Q: What does SCAN0 give for AgAl2S3I (Cm)?
A: The calculated VBM–CBM gap is 3.9 eV.

Q: What does r2SCAN meta-GGA give for RuIn3 (P42/mnm)?
A: The unit-cell edge length a is 7.022 Å, the unit-cell edge length c is 7.298 Å, the ρ_calc is 8.224 g/cc, the mean nearest-neighbor separation is 2.669 Å, the shortest In nearest-neighbour distance is 2.652 Å and the longest center-to-vertex distance in the In coordination polyhedron is 2.784 Å.
As measured, it has a = 6.995, c = 7.236 Å (powder X-ray diffraction).

Task: estimate the HSE06 hybrid DFT result for ordered Mg0.75Zn0.25GeAs2 (P1).
Answer: ΔHf -0.3 eV/atom

Task: estimate the GGA-PBEsol result for ordered Mg0.25Cd0.5Hg0.25S (P3m1).
Answer: hole effective mass (harmonic mean over directions) 0.289 m_0, VRH shear modulus G 16.89 GPa, Hill-averaged Young's modulus 46.31 GPa, stiffness matrix element C11 84.16 GPa and stiffness matrix element C12 51.67 GPa

Task: estimate the HSE12s+SOC result for SrHfNbVO8 (Cm).
Answer: calculated VBM–CBM gap 5.4 eV

Q: What does r2SCAN meta-GGA give for MgVO3 (Cmcm) (-3% uniaxial strain along [001], other dimensions held)?
A: The min. optical phonon freq. at Γ (imag. as negative) is 82.31 cm⁻¹.

Task: estimate the MACE-MPA-0 (machine-learned potential) result for Zr6In3C2As (Cm).
Answer: ΔHf -0.6 eV/atom

Q: What does GGA-PBEsol give for Heusler Co2MnGa (Fm-3m) (+4.5% uniaxial strain along [111])?
A: The volume per atom is 11 Å3/atom.

Task: estimate the N12-SX result for Cs2AuAs (Cmcm).
Answer: calculated VBM–CBM gap 1.4 eV

Q: What does GGA-PBEsol give for BSi2As (I-42d)?
A: The stiffness matrix element C44 is 102.7 GPa, the polycrystalline Poisson's ratio ν (Hill average) is 0.199, the Vickers hardness predicted by an empirical model is 12.69 GPa, the longitudinal wave velocity of the polycrystalline aggregate is 7.832 km/s, the aggregate shear-wave velocity VS is 4.801 km/s and the θD^el is 624.1 K.

Q: What does SOGGA give for ordered Sr0.5Ca0.5Ge (Amm2)?
A: The volume per atom is 26 Å3/atom.

Q: What does GGA-PBEsol give for In2Al2AsP3 (P-4m2) (remark: without LO-TO splitting)?
A: The highest-frequency Γ mode without LO–TO splitting is 411 cm⁻¹.

Q: What does r2SCAN meta-GGA give for Y2AgSn (Amm2)?
A: The volume per atom is 27 Å3/atom.

Task: estimate the GGA-PBEsol result for La2SSeH2 (P-3m1).
Answer: mean clamped-ion dielectric constant 8.117, polarization-averaged long-wavelength refractive index 2.849 and ne − no -0.049

Task: estimate the M06-2X result for MgAg2SnSSe3 (Cm).
Answer: calculated direct band gap 3.690 eV

Task: estimate the PET-OMAD-S (machine-learned potential) result for MoRh5 (P-62m).
Answer: ΔHf -0.2 eV/atom

Q: What does r2SCAN meta-GGA give for NbCuAg (P63/mmc)?
A: The min. optical phonon freq. at Γ (imag. as negative) is 83.87 cm⁻¹.

Task: estimate the PET-MAD-S 1.6 (machine-learned potential) result for AlGaN2 (R3m).
Answer: min. optical phonon freq. at Γ (imag. as negative) 118.2 cm⁻¹

Q: What does r2SCAN meta-GGA give for NiRh4Al5 (P4/m)?
A: The ρ_calc is 7.759 g/cc, the mean nearest-neighbor separation is 2.541 Å, the unit-cell edge length a is 6.613 Å, the unit-cell edge length c is 2.962 Å and the mean Ni-site bond distance (CN = 8) is 2.518 Å.

Q: What does r2SCAN meta-GGA give for ordered In0.2Ga0.8As (I-4)?
A: The ΔHf is -0.4 eV/atom.

Q: What does CHGNet 0.3.0 (machine-learned potential) give for ordered Ta0.5Nb0.5PtPd4 (C2/m)?
A: The volume per atom is 16 Å3/atom.

Task: estimate the r2SCAN meta-GGA result for TaNb3PN3 (Cm).
Answer: volume per atom 12 Å3/atom

Task: estimate the OFR2 result for W7Ge (Pm-3).
Answer: volume per atom 16 Å3/atom

Q: What does r2SCAN meta-GGA give for Ni2Au (Fd-3m)?
A: The volume per atom is 13 Å3/atom.

Task: estimate the HSE06 hybrid DFT result for ordered Ga0.5Al0.5Sb (P3m1) (+1% uniaxial strain along [0001]).
Answer: calculated direct band gap 0.804 eV, strain energy per atom 0.996 meV atom⁻¹ and longitudinal stress in uniaxial tension (+) or compression (−) 1.100 GPa

Q: What does r2SCAN meta-GGA give for Cu2ZnBr4 (P-42m) (at 4.5 GPa)?
A: The volume per atom is 22 Å3/atom.

Q: What does B3LYP give for AlBP2 (P-4m2) (-1% biaxial strain in the (001) plane)?
A: The calculated direct band gap is 2.269 eV.

Q: What does r2SCAN meta-GGA give for Sc3ZnAl2 (P4/mmm) (-3% biaxial strain in the (110) plane)?
A: The volume per atom is 18 Å3/atom.

Task: estimate the PET-OMat-S (machine-learned potential) result for TiCrSe2 (P-31m) (remark: doubtful: it relaxed to a cell whose proportions differ from the given one's by over 8%).
Answer: ΔHf -0.7 eV/atom

Task: estimate the HSE06 hybrid DFT result for Ti3Mo2Ni (P4/mmm).
Answer: electronic DOS in a window of about ±0.2 eV centered on the Fermi energy 0.754 states/eV per atom

Q: What does optB88-vdW give for LaBr2 (R3m) (+2.4% biaxial strain in the (0001) plane, other dimensions held) (remark: doubtful: the average over energy may be far from the value at the Fermi level itself, and can even change the other way)?
A: The electronic DOS in a window of about ±0.2 eV centered on the Fermi energy is 1.592 states/eV per atom.

Task: estimate the r2SCAN+SOC result for Cu6SnWS8 (F-43m).
Answer: ΔHf -0.5 eV/atom